Calculated properties

When the (101) facet of Fe2BaSe4 (space group I4/m, #87) (8.6 Å slab) is calculated with r2SCAN meta-GGA (remark: not the ground state; doubtful), the average nearest-neighbor distance is 2.373 angstrom, the distance between the top and bottom atomic planes of the slab is 8.335 angstrom and the closest atom–atom distance is 2.188 angstrom. We ran N12 on the (100) facet of HgCd2S3 (space group Cmc21, #36) (18.6 Å slab) and found that its ionization potential (IP) is 5.6 eV. We ran r2SCANh on Ag2HgSiS4 (space group Pmn21) and found that its calculated band gap is 1.6 eV. We ran SevenNet-0+D3(BJ) (machine-learned potential) on a neutral Ca interstitial in Rb2CaCdF6 (space group Fm-3m) (40-atom cell, from the pure elements) and found that its formation energy is -0.5 eV. When P substituting for C in Hf2ZnC (space group P63/mmc) (1 in 8) is calculated with DFT (PBEsol) (remark: doubtful), the energy of substitution is 0.5 eV. We ran DFT (PBEsol) on a neutral P vacancy in Sc2PBi (space group R-3m) (28-atom cell, from the pure elements) and found that its formation energy is 4.0 eV. We ran r2SCAN+rVV10 on the (110) facet of In3HfSc2 (space group P4/mmm, #123) (8.9 Å slab) and found that its γ_surf is 1.3 J m⁻². When Li replacing Na (site 1 of 2) in MnNa2SiO4 (space group Pc, #7) (on 1 of 8 sublattice sites) is calculated with N12, the net spin magnetization integrated over the cell is 20 μB and the max. atomic spin moment ms is 4.342 μB. We ran SCAN+rVV10 on Al5Ni4Ta (space group P4/mmm, #123) and found that its density of states N(E) averaged over approximately EF ± 0.2 eV is 0.369 states/eV per atom. When a neutral H interstitial defect in Al2Pd5U (space group Fmmm, #69) (32-atom supercell) is calculated with DFT (PBEsol), the maximum displacement of a host atom from its unrelaxed position is 0.113 angstrom. When B5P2AsBi2 (space group P1, #1) is calculated with r2SCAN meta-GGA, the mean atomic volume is 15 Å³ per atom. We ran r2SCAN meta-GGA on Sc replacing Ti in PtCoWTi (space group Pmmm, #47) (on 1 of 8 sublattice sites) and found that its energy of substitution is 0.7 eV. We ran r2SCAN+SOC on Mn substituting for Cu in Co2CuAl3 (space group P4/mmm) (1 in 4) and found that its density of states N(E) averaged over approximately EF ± 0.4 eV is 0.424 states/eV per atom. We ran r2SCAN+rVV10 on a neutral O vacancy (next to 4 Ga) in Ga4ZnMgO8 (space group R3m, #160) (28-atom supercell) and found that its calculated largest gap near EF is 1.195 eV and its calculated ε(lowest unoccupied) − ε(highest occupied) is 1.195 eV. In the lab, undoped Ga4ZnMgO8 (alloy, Fd-3m) shows a band gap of 4.75 eV (optical absorption). We ran GAM on the (001) surface of PtBiSb (space group P213) (13.2 Å film) (remark: doubtful: it includes the strain energy of another functional's geometry) and found that its γ_surf is 0.3 J m⁻². We ran DFT (PBEsol) on FeCuPd8Pt (space group Cm) and found that its net magnetization is 0.5 Bohr magnetons per atom. We ran r2SCAN meta-GGA on a neutral P-on-Cu antisite (site 2 of 2) in MgCu2P2O8 (space group P1) (26-atom cell) and found that its net spin magnetization integrated over the cell is 0.000 μB and its max. atomic spin moment ms is 0.701 μB. We ran PET-OMat-S (machine-learned potential) on Ni replacing Pt in PtIr3 (space group I4/mmm, #139) (on 1 of 8 sublattice sites) and found that its energy of substitution is -0.1 eV. When the (110) facet of AuPdV (space group I4mm, #107) (7.8 Å slab) is calculated with r2SCAN meta-GGA (remark: doubtful), the work function φ is 4.5 eV. When Ba2AlNbO6 (space group Fm-3m) is calculated with HSE06 hybrid DFT, the calculated largest gap near EF is 4.603 eV and the calculated ε(lowest unoccupied) − ε(highest occupied) is 4.603 eV. When TaNbC2 (space group P4/mmm) is calculated with DFT (PBEsol), the mass density is 11.28 g/cm^3, the average nearest-neighbor distance is 2.221 angstrom, the Nb–neighbour distance averaged over the 6 closest atoms is 2.222 angstrom and the Ta–neighbour distance averaged over the 6 closest atoms is 2.222 angstrom. When the (111) facet of Zr2Hf6N (space group Fm-3m, #225) (5.1 Å slab) is calculated with HSE06 hybrid DFT, the calculated band gap is 0.0 eV. We ran r2SCAN meta-GGA on a neutral Pt vacancy (4-fold site) in Ca2Pt3NiGe4 (space group P-4m2) (30-atom cell) and found that its mean outward relaxation of the nearest neighbours around the defect is -0.184 angstrom and its maximum displacement of a host atom from its unrelaxed position is 0.215 angstrom. We ran HSE06 hybrid DFT on a neutral Au vacancy in AuYSi (space group P-6m2, #187) (36-atom supercell) and found that its density of states N(E) averaged over approximately EF ± 0.4 eV is 0.456 states/eV per atom.